Q: What does r²SCANh give for Mg32BC15 (Im-3m)?
A: The theoretical bandgap is 0.00 eV.

Task: estimate the HSE06 result for famatinite-type In3GaAs4.
Answer: theoretical bandgap 0.61 eV
Measurements on In3GaAs4 (alloy, F-43m) find a band gap of 0.57 eV (13 K, photoluminescence).